{"formula": "NbKS5", "sg": "P2_1/c", "xc": "r²SCANh", "calculated least direct gap [eV]": 2.23, "calculated band gap with spin-orbit coupling [eV]": 2.18, "density [g/cm³]": 2.90, "energy above competing phases [meV/atom]": -3}
{"formula": "SnGa2Te", "sg": "I-42d", "xc": "r²SCAN+rVV10", "calculated least direct gap [eV]": 0.38}
{"formula": "orthorhombic antiperovskite Ca3SiO", "sg": "Pnma", "xc": "hybrid DFT (HSE06)", "calculated least direct gap [eV]": 0.61, "measured": "band gap = 0.87 eV (powder, diffuse reflectance)"}
{"formula": "Nd2CN3Cl", "sg": "Cmmm", "xc": "hybrid DFT (HSE06)", "remark": "4f levels left out", "calculated least direct gap [eV]": 3.36, "calculated band gap with spin-orbit coupling [eV]": 2.58}
{"formula": "La3In5O12", "sg": "Ia-3d", "xc": "r²SCANh", "calculated least direct gap [eV]": 3.56, "calculated band gap with spin-orbit coupling [eV]": 3.55, "density [g/cm³]": 6.62, "energy above competing phases [meV/atom]": 47}
{"formula": "LiInO2", "sg": "I41/amd", "xc": "HSE06+D3", "calculated least direct gap [eV]": 4.41, "calculated band gap with spin-orbit coupling [eV]": 3.62, "density [g/cm³]": 6.12, "energy above competing phases [meV/atom]": -34, "measured": "optical gap = 4.0 eV (from a Tauc plot, at an unstated temperature, by diffuse reflectance, on a powder)"}
{"formula": "Hg2SnSiP4", "sg": "I-4", "xc": "hybrid DFT (HSE06)", "calculated least direct gap [eV]": 1.18}
{"formula": "SbF3", "sg": "Ama2", "xc": "hybrid DFT (HSE06)", "calculated least direct gap [eV]": 6.35}
{"formula": "SnPbO3", "sg": "R-3", "xc": "HSE06+D3", "calculated least direct gap [eV]": 2.28, "density [g/cm³]": 7.13, "energy above competing phases [meV/atom]": 588, "measured": "SnPbO3 (phase not stated): density = 8.1 g/cm³; SnPbO3 (Fd-3m): band gap = 2.8 eV (powder, UV-vis diffuse reflectance)"}
{"formula": "SnCdCu2Te4", "sg": "I-42m", "xc": "HSE06+D3", "calculated least direct gap [eV]": 0.88, "calculated band gap with spin-orbit coupling [eV]": 0.62, "density [g/cm³]": 6.25, "energy above competing phases [meV/atom]": -1, "measured": "density = 6.1318 g/cm³ (tetragonal, calculated from lattice parameters, X-ray diffraction)"}
{"formula": "Al3GaO6", "sg": "R3", "xc": "r²SCAN+U", "calculated least direct gap [eV]": 5.85, "calculated band gap with spin-orbit coupling [eV]": 5.77, "measured": "Al3GaO6 (alloy, R-3c): band gap = 7.88 eV (film, XPS energy-loss onset)"}
{"formula": "scheelite ZrGeO4", "xc": "hybrid DFT (HSE06)", "calculated least direct gap [eV]": 5.93, "calculated band gap with spin-orbit coupling [eV]": 5.77}
{"formula": "Ga4Sr3O9", "sg": "P-1", "xc": "hybrid DFT (HSE06)", "calculated least direct gap [eV]": 4.70}
{"formula": "Sn2Zn2Sb3As", "sg": "C2", "xc": "hybrid DFT (HSE06)", "calculated least direct gap [eV]": 0.46}
{"formula": "orthorhombic ZnCu2GeS4", "xc": "DFT (r2SCAN)", "calculated least direct gap [eV]": 0.91, "measured": "smallest direct gap = 2.38 eV (300 K, electrolyte electroreflectance)"}
{"formula": "sarcopside-type Ni3P2O8", "xc": "r²SCAN+U", "calculated least direct gap [eV]": 4.06, "measured": "band gap = 4.74 eV (powder, diffuse reflectance)"}